trigonal ordered Mg0.5Zn0.5O (#156), +1.5% biaxial strain in the (0001) plane / HSE06@PBE / calculated band gap: 3.57 eV; vs experimental value: Mg0.5Zn0.5O (alloy, P63mc): band gap = 4.5 eV (film)
orthorhombic ordered W0.5Mo0.5 (#65), +2% biaxial strain in the (001) plane, other dimensions held / PBEsol / calculated band gap: 0.00 eV
orthorhombic Rb2PbO3 (#63), +1.6% uniaxial strain along [100] / PBEsol / calculated band gap: 1.27 eV
CuO (P4/nmm) / vdW-DF2 / calculated band gap: 0.00 eV